| Formula | Space group | Case | measured | Theory | Result |
|---|---|---|---|---|---|
| B2AlP2As | P3m1, trigonal | [0001] axis strained uniaxially by +1.2% | - | DFT-PBE | mean atomic volume 15.5 Å3/atom |
| silicon dioxide (SiO2) | I4_1/amd, tetragonal | biaxial ε∥ = +4.5%, (100) plane | unstrained SiO2 (P3121): volume 12.56 Å³/atom (diffraction) | revPBE | mean atomic volume 9.5 Å3/atom |
| ordered W0.5Mo0.5Te2 | P2_1/m, monoclinic | under +2.25% shear between [100] and [010] | - | PBE+D3(BJ) | mean nearest-neighbour distance 2.734 Å; smallest first-neighbour distance of molybdenum 2.701 Å; first-shell Mo bond distance (max.) 2.912 Å |
| HoRu2Sn2 | I4/mmm, tetragonal | - | - | PET-OMat-S (machine-learned potential) | Voigt–Reuss–Hill shear modulus 22.36 GPa; E_Hill 62.78 GPa; C11 131.4 GPa; C12 90.05 GPa; C13 96.92 GPa; C33 153.9 GPa |
| Fe2RhNi5 | Pmmm | - | - | SevenNet-0 (machine-learned potential) | formation energy -0.01 eV per atom |
| PbSi3C2Ge2 | Cmm2, orthorhombic | [001] axis strained uniaxially by -3% | - | DFT-PBE | mean atomic volume 17.1 Å3/atom |
| B2 AlCo | Pm-3m | - | Young's modulus 294 GPa (B2) | MACE-MPA-0 (machine-learned potential) | Voigt–Reuss–Hill shear modulus 116.0 GPa; E_Hill 289.1 GPa; C11 307.1 GPa; C12 130.8 GPa; C44 139.5 GPa; polycrystalline Poisson's ratio ν (Hill average) 0.246 |
| MnOsCoNi5 | Pmm2 | - | - | revPBE | N(E) within ~0.2 eV of EF 1.165 states/eV per atom; spin polarization near the Fermi level -3.01 %; largest on-site spin moment 3.321 μB |